Re2Al (space group I4/mmm) by PET-OMAD-S (machine-learned potential) (remark: without LO-TO splitting) → maximum zone-center phonon frequency (no LO-TO splitting) 361 cm-1
ordered Cd<sub>0.5</sub>Zn<sub>0.5</sub>Se<sub>0.5</sub>Te<sub>0.5</sub> (space group Pmm2) by Stillinger-Weber (force field) (remark: without LO-TO splitting) → maximum zone-center phonon frequency (no LO-TO splitting) 302 cm-1
MgAl4SnN6 (space group Cm) by PET-OMAD-S (machine-learned potential) (remark: without LO-TO splitting) → maximum zone-center phonon frequency (no LO-TO splitting) 737 cm-1
VNbC2 (space group P4/mmm) by PET-MAD-S 1.6 (machine-learned potential) (remark: without LO-TO splitting) → maximum zone-center phonon frequency (no LO-TO splitting) 620 cm-1
Sn<sub>2</sub>Pb<sub>3</sub>Si<sub>3</sub> (space group P3m1) by MACE-MPA-0 (machine-learned potential) (remark: without LO-TO splitting) → maximum zone-center phonon frequency (no LO-TO splitting) 331 cm-1
niobium diselenide, two-dimensional crystal, -0.75% biaxial strain in its plane by DFT (PBE) (remark: without LO-TO splitting) → maximum zone-center phonon frequency (no LO-TO splitting) 290 cm-1
Sc<sub>5</sub>Ga<sub>2</sub>N<sub>7</sub> (space group C2/m) by MACE-MPA-0 (machine-learned potential) (remark: without LO-TO splitting) → maximum zone-center phonon frequency (no LO-TO splitting) 610 cm-1
HgZnSb (space group P4/nmm) by DFT (PBE) (remark: without LO-TO splitting) → maximum zone-center phonon frequency (no LO-TO splitting) 172 cm-1
Ta<sub>3</sub>PdSi<sub>4</sub> (space group Pm) by MACE-MPA-0 (machine-learned potential) (remark: doubtful: it relaxed to a cell whose proportions differ from the given one's by over 8%; without LO-TO splitting) → maximum zone-center phonon frequency (no LO-TO splitting) 401 cm-1
ordered Ga<sub>0.5</sub>In<sub>0.5</sub>As<sub>0.5</sub>Sb<sub>0.5</sub> (space group R3m) by DFT (PBE) (remark: without LO-TO splitting) → maximum zone-center phonon frequency (no LO-TO splitting) 211 cm-1
zinc-blende GaSb (space group F-43m) by DFT (PBEsol) (remark: without LO-TO splitting) → maximum zone-center phonon frequency (no LO-TO splitting) 222 cm-1; vs experiment: highest zone-centre phonon = 226 cm⁻¹ (by Raman scattering, on a bulk sample)
cubic strontium zirconium oxide, at 1.5 GPa by rigid-ion Morse (force field) (remark: without LO-TO splitting) → maximum zone-center phonon frequency (no LO-TO splitting) 889 cm-1